At the PBE+U level, Fe2TiO4 in Imma shows a magnetic moment per atom of 0.00 μB per atom. In the lab, Fe2TiO4 (spinel, Fd-3m) shows a saturation moment per atom of 0.0514 μB.

According to revPBE+D3, α-Na3SbS4 has a NAC-corrected ω_max at Γ of 393 cm^-1.

At the vdW-DF3-opt2 level, hashemite (CrBaO4) shows an isotropic modulus of rigidity of 12.9 GPa, an aggregate Young's modulus of 36.0 GPa, an effective isotropic Poisson ratio of 0.392, a C11 of 93.1 GPa, a C12 of 49.9 GPa and a C13 of 38.6 GPa.

At the revPBE level, PbAlO(BO3) in Pnma shows a cell length a of 7.332 angstrom, a unit cell dimension b of 5.868 angstrom and a c-axis length of 8.134 angstrom. Measurements on it find a = 6.921, b = 5.713, c = 8.021 Å (diffraction, on the paper's own axes).

According to vdW-DF-cx, rhombohedral LaAlO3 in R-3c has an isotropic modulus of rigidity of 92.4 GPa, an aggregate Young's modulus of 239 GPa, an effective isotropic Poisson ratio of 0.295, a C11 of 324 GPa, a C12 of 150 GPa and a C13 of 103 GPa. Experimentally, it has a C11 of 337 GPa (Brillouin scattering and ultrasound), a C12 of 151 GPa (Brillouin scattering and ultrasound) and a C13 of 93 GPa (Brillouin scattering and ultrasound).

According to r2SCAN+D4, PdMn in Pm-3m (remark: in its own antiferromagnetic order) has a magnetic moment per atom of 0.00 μB per atom.

According to HSE06+D3, rock-salt KBr in Fm-3m has a characteristic Debye temperature Θ of 182 K. Experimentally, KBr (Fm-3m) has a Debye temperature of 177 K (representative value).

At the AM05 level, cubic LiI shows a heat of formation of -1.17 eV/atom. In the lab, it shows a formation enthalpy of -271 kJ/mol (cubic).

At the optB88-vdW level, hexagonal TaB2 shows a C33 of 416 GPa, a C44 of 195 GPa and a C66 of 220 GPa.

According to DFT-PBE, YCu2 in Imma has a mean atomic volume of 18.1 Å^3/atom. As measured, YCu2 (Imma) has a volume of 18.07 Å³/atom (diffraction).

According to vdW-DF2, cerussite (PbCO3) has a mean atomic volume of 14.6 Å^3/atom. In experiments on it, the volume is 13.54 Å³/atom (diffraction).

According to DFT (r2SCAN), Hg3Bi2S2Cl8 in C2/m has a mean atomic volume of 27.4 Å^3/atom. When it is measured, the volume is 26.40 Å³/atom (293 K, diffraction).

At the B3LYP level, 2-MnP4 shows a cell length a of 5.161 angstrom, a unit cell dimension b of 5.892 angstrom, a c-axis length of 5.929 angstrom, an angle between the b and c axes of 107.25 degrees, a lattice angle β of 115.98 degrees and a γ of 93.55 degrees. In the lab, MnP4 (P-1) shows a = 5.861, b = 5.104, c = 5.836 Å (diffraction, on the paper's own axes).

At the rVV10 level, LaPdBi in F-43m shows a calculated bandgap energy of 0.08 eV. As measured, it has a band gap of 0.05 eV (polycrystal, thermal activation of resistivity above room temperature).

According to rev-vdW-DF2, YbP in Fm-3m has a C33 of 181 GPa, a C44 of 25.3 GPa and a C66 of 25.3 GPa. Experimentally, it has a C44 of 62 GPa (NaCl structure, single crystal, Brillouin scattering).

At the hybrid DFT (HSE06) level, Ru shows a characteristic Debye temperature Θ of 599 K. As measured, it has a Debye temperature of 580 K (A3).

At the optB88-vdW level, IrZr in Pm-3m shows a heat of formation of -0.86 eV/atom.

According to RPBE, FeBaF4 in Cmc21 has a heat of formation of -2.83 eV/atom.

At the vdW-DF-cx level, cubic HgTe in F-43m shows a bulk modulus of 40 GPa. In experiments on it, the bulk modulus is 42.3 GPa (zincblende).

At the revPBE+D3 level, pyrite-type RuSe2 shows a cell length a of 5.909 angstrom. Experimentally, it has a = 5.934 Å (pyrite).

At the r2SCAN with independent particles and G0W0's gap, at 589 nm level, CaO (on the r2SCAN structure) shows a refraction index of 1.78 and a Δn of 0.000. In the lab, it shows a refractive index of 1.83 (cubic, at 589 nm, light microscopy).

According to HSEsol, Na2B8O13 in P21/c has a heat of formation of -2.55 eV/atom. In the lab, it shows a formation enthalpy of -1413.2 kcal/mol, or -2.6645 eV/atom (298 K).

According to r2SCAN, at 300 K with vibrations, alpha-Zr in P63/mmc has a mean atomic volume of 23.6 Å^3/atom. Measurements on Zr (P63/mmc) find a volume of 23.28 Å³/atom (diffraction).

According to PBE0, Er3Al5O12 in Ia-3d (remark: 4f levels left out) has a calculated direct gap Eg^dir of 7.22 eV.